| crystal | space group | case | method | remark | result | experiment |
|---|---|---|---|---|---|---|
| FScSe₃Zn₂ | P6̄m2, #187 | 2 GPa | rev-vdW-DF2 | - | volume 17.5 Å³ per atom | - |
| strontianite (SrCO3) | Pnma | - | GGA-PBEsol | - | volume 12.8 Å³ per atom | volume = 12.76 Å³/atom (diffraction) |
| Cu3Ag3Sn2 | Pm | - | GGA-PBE | - | calculated band gap 0.00 eV | - |
| AsO₆Pb₂V | Amm2, #38 | - | SevenNet-0 (machine-learned potential) | doubtful: it relaxed to a cell whose proportions differ from the given one's by over 8% | volume 18.2 Å³ per atom | - |